Computed values

compound, symmetry, case, functional, remark, work function [eV], expt.
Mo, Im-3m, "(110) surface, 4.5 Å film", r²SCAN+rVV10, -, 4.48, work function 4.95 eV ((110) face)
Co, Fm-3m, "(001) surface, 3.5 Å film", RPBE, -, 4.40, "Co (fcc, Fm-3m): work function 5 eV"
(11-20) trigonal NiTeSe surface, P3m1, 5.5 Å film, r²SCAN+rVV10, -, 5.02, -
(001) lacunar spinel Mo4GaSe8 surface, -, 15.2 Å film, r²SCAN, doubtful, 5.08, -